Calculated properties

- fcc tin: r2SCAN mean atomic volume 27.4 A^3/atom [observed: Sn (I41/amd): volume = 27.06 Å³/atom (298 K, diffraction)]
- Ni3PSn2Cl [R3m], +1% uniaxial strain along [11-20]: PET-OMat-S (machine-learned potential) mean atomic volume 16.9 A^3/atom
- Sc2In2YN5 [Imm2]: PBEsol mean atomic volume 12.4 A^3/atom
- NaFeHf2O6 [I-42m]: PET-OMat-S (machine-learned potential) (remark: not the ground state) mean atomic volume 12.3 A^3/atom
- VTaO4 [P21]: PBE mean atomic volume 10.5 A^3/atom
- titanium orthosilicate [C2], +1% biaxial strain parallel to (001): rigid-ion Morse (force field) mean atomic volume 20.3 A^3/atom
- Li3LaBi2 [P-3m1], +2% biaxial strain in the (0001) plane: PBE+D3(BJ) mean atomic volume 24.1 A^3/atom [observed: unstrained Li3LaBi2 (P-3m1): volume = 24.06 Å³/atom (200 K, diffraction)]
- Ba3C [P63/mcm], -0.5% biaxial strain parallel to (0001): PBE mean atomic volume 47.8 A^3/atom
- Au3Cu5Sb8 [P-3m1], -1% biaxial strain in the (0001) plane: MACE-MPA-0 (machine-learned potential) mean atomic volume 21.5 A^3/atom
- LiNi2PbF9 [C2/c]: PBE+U mean atomic volume 12.5 A^3/atom
- sodium bismuth sulfide [Fdd2]: PBEsol mean atomic volume 23.1 A^3/atom
- TaWMo2Si8 [I-4m2], +3% biaxial strain parallel to (001): CHGNet 0.3.0 (machine-learned potential) mean atomic volume 14.2 A^3/atom